{"formula": "alpha-quartz germanium dioxide", "xc": "r2SCAN", "V/N [Å3/atom]": 14, "expt.": "volume 13.54 Å³/atom (298 K, diffraction)"}